Benchmark for Pb2UO2(PO4)2 (P-1)

Volume: expt.: 15.35 Å³/atom (diffraction) | calculated: r2SCAN 15.53 Å³/atom; HSE06 15.86 Å³/atom
Density: expt.: 6.23 g/cm³ (parsonsite); 6.29 g/cm³ (anhydrous form of parsonsite) | calculated: HSE06 6.1 g/cm³; r2SCAN 6.23 g/cm³